First-principles data

Crystal, Space group, Case, measured, Functional, Remark, Result
rhombohedral LiSbTe₂, R-3m, -, -, DFT (r2SCAN), -, ρ_calc 5.585 g/cm³; mean nearest-neighbour (NN) spacing 3.045 angstrom; cell parameter a 4.320 angstrom; lattice parameter c 21.19 angstrom; average of the 6 shortest interatomic distances from the Li site 3.033 angstrom
tetragonal Zr₂PdIn, P4/mmm, -, -, SevenNet-l3i5 (machine-learned potential), -, Voigt–Reuss–Hill shear modulus 28.14 GPa; E_VRH 75.32 GPa; elastic tensor component C11 119.1 GPa; elastic tensor component C12 61.80 GPa; elastic tensor component C13 57.44 GPa; elastic tensor component C33 108.0 GPa
NbTiGeSi3, C2, -, -, r²SCAN-L, -, density of states within about 0.2 eV of the Fermi energy 0.268 states/eV per atom
tetragonal Cu₃AgCl₄, I-42m, "+1.6% biaxial strain in (001), no Poisson relaxation", -, MACE-MPA-0+D3(BJ) (machine-learned potential), -, lowest Γ-point phonon frequency excluding acoustic modes (imaginary reported as negative) 28.71 cm^-1
Na3AuO, Pm-3m, -, -, MACE-MPA-0 (machine-learned potential), -, atomic volume 20.5 Å^3/atom
SrAgP, P63/mmc, -, "a = 4.409, c = 8.23 Å (diffraction)", DFT (r2SCAN), -, ρ_calc 5.375 g/cm³; mean nearest-neighbour (NN) spacing 2.792 angstrom; cell parameter a 4.407 angstrom; lattice parameter c 8.319 angstrom; average of the 12 shortest interatomic distances from the Sr site 3.286 angstrom
In2LuAlS6, R3, -, -, DD-RSH-CAM, -, "calculated direct gap Eg,dir 2.779 eV"
hexagonal LuAuO₂, P6₃/mmc, -, -, MACE-MPA-0 (machine-learned potential), without LO-TO splitting, top zone-centre optical mode 663 cm^-1
rhombohedral AlN, R3m, -, AlN (P63mc): volume = 10.43 Å³/atom (diffraction), DFT-PBEsol, -, atomic volume 10.5 Å^3/atom
monoclinic Ba₄AsSe₂Cl, P2/m, -, -, DFT (r2SCAN), -, lowest Γ-point phonon frequency excluding acoustic modes (imaginary reported as negative) 51.49 cm^-1
rhombohedral Cu₃VS₃Se, R3m, -, -, DFT (r2SCAN), -, atomic volume 20.0 Å^3/atom
SrAg2In, F-43m, -, -, hybrid DFT (HSE06), -, density of states within about 0.2 eV of the Fermi energy 0.549 states/eV per atom; elastic tensor component C11 39.51 GPa; elastic tensor component C12 40.88 GPa; elastic tensor component C44 -17.58 GPa
orthorhombic Pb₂MgSe₂Te, Immm, -, -, hybrid DFT (HSE06), -, E_form -0.74 eV/atom
monoclinic Na₂CuAg₃Cl₆, C2, -1.2% equibiaxial strain in (100), -, ωB97X, -, "calculated direct gap Eg,dir 7.443 eV"
tetragonal Bi₃O₄I, P4/mmm, -, -, SevenNet-0 (machine-learned potential), without LO-TO splitting, top zone-centre optical mode 490 cm^-1
tetragonal VNbWC₃, I4mm, "+1.5% [100] uniaxial strain, lateral dimensions fixed", -, PET-MAD-S 1.6 (machine-learned potential), without LO-TO splitting, top zone-centre optical mode 724 cm^-1
InAl3SbAs3, Pm, -, -, DFT (r2SCAN), -, atomic volume 25.8 Å^3/atom
monoclinic Mg₆Ga₃Si₂Ge, C2, "-2.4% biaxial strain in (001), no Poisson relaxation", -, DFT-PBEsol, -, calculated energy band gap 0.00 eV
monoclinic AlNbO₄, -, -1.5% strain applied along the [010] axis, -, DFT-PBEsol, without LO-TO splitting, top zone-centre optical mode 921 cm^-1
CsRbV2As4, F-43m, -, -, DFT (LDA), -, density of states within about 0.2 eV of the Fermi energy 0.596 states/eV per atom
NbO2F, Cc, -, -, SCAN+rVV10, -, atomic volume 13.9 Å^3/atom
monoclinic AgTaNb₂W₄, C2/m, -, -, PET-OMat-S (machine-learned potential), -, atomic volume 17.0 Å^3/atom
stannite Cu₂HgSiTe₄, I-42m, -, -, hybrid DFT (HSE06), -, calculated energy band gap 0.86 eV
tetragonal Li₂CdSnTe₄, I-4, -, -, hybrid DFT (HSE06), -, ρ_calc 4.717 g/cm³; mean nearest-neighbour (NN) spacing 2.763 angstrom; cell parameter a 6.490 angstrom; lattice parameter c 12.62 angstrom; average nearest-neighbor distance around Li (CN = 4) 2.773 angstrom
Ge2Si5C, Cmm2, -, -, hybrid DFT (HSE06), -, density of states within about 0.2 eV of the Fermi energy 0.017 states/eV per atom
trigonal WSTe, P-3m1, "+2.4% biaxial strain in (0001), no Poisson relaxation", -, B1WC, -, calculated energy band gap 0.87 eV
D022 NbPd₃, -, -1% equibiaxial strain in (110), -, WC, -, density of states within about 0.2 eV of the Fermi energy 0.476 states/eV per atom; avg. Fermi velocity vF 4.518 10⁵ m/s
tetragonal Hf₂Ni₂AlSb, I-42d, -, -, DFT (r2SCAN), -, atomic volume 17.9 Å^3/atom
trigonal In₃NAs₂, P3m1, +1% equibiaxial strain in (10-10), -, hybrid DFT (HSE06), -, calculated energy band gap 0.00 eV
cubic Li₂O, Fm-3m, +4.5% strain applied along the [001] axis, -, PBEsol+D3(BJ), -, "calculated direct gap Eg,dir 5.115 eV"
GaBr2I, P-1, -, -, r²SCAN+rVV10, -, E_form -1.04 eV/atom
TiS, P63/mmc, -3.6% uniaxial strain along [1-100], unstrained TiS (P63/mmc): volume = 15.18 Å³/atom (diffraction), DFT-PBEsol, -, atomic volume 14.0 Å^3/atom